crystal; space group; system; measured; functional; formation energy [eV per atom]
RbNbO2; P63/mmc; -; -; r²SCAN+rVV10; -2.3
RaMg2Bi2; P-3m1; -; -; r²SCAN+rVV10; -0.7
Gd4Ni3Ru3Ga2; C2/m; -; -; r2SCAN; -0.4
V4C3; R-3m; -; -; PBE; -0.5
CuFeO(AsO4); C2/c; -; -; r²SCANh; -1.3
Rb2CuMnCl6; I4/mmm; -; -; PBE; -1.3
RbPO3; C222_1; -; RbPO3 (P21/c): formation enthalpy -1237 kJ/mol (298.15 K, National Bureau of Standards evaluation of decomposition pressures); r2SCAN; -2.4
filled skutterudite LaRu4P12; -; -; -; r2SCAN; -0.8
MgCl2; P-3m1; -; MgCl2 (R-3m): formation enthalpy -641.4 kJ/mol, or -2.216 eV/atom (298 K, experimental value from the JANAF tables); PBE; -1.9
beta-SrAl2O4; P6_322; -; SrAl2O4 (α, P21): formation enthalpy -2338.9 kJ/mol (298 K); r2SCAN; -3.3
CaMg2CdS4; Pmn2_1; -; -; HSE06; -1.5
ZnSO4; P-421c; no spin; ZnSO4 (Pnma): formation enthalpy -983 kJ/mol (298 K); r2SCAN; -1.5
LiAcSiS4; P3_1; -; -; HSEsol; -1.6
RbMnTe2; I-4m2; -; -; r2SCAN; -0.7
Cs3LuCl6; R-3c; -; -; HSE06; -2.3
Pd5Tl2Bi; P4/mmm; -; -; r2SCAN; -0.1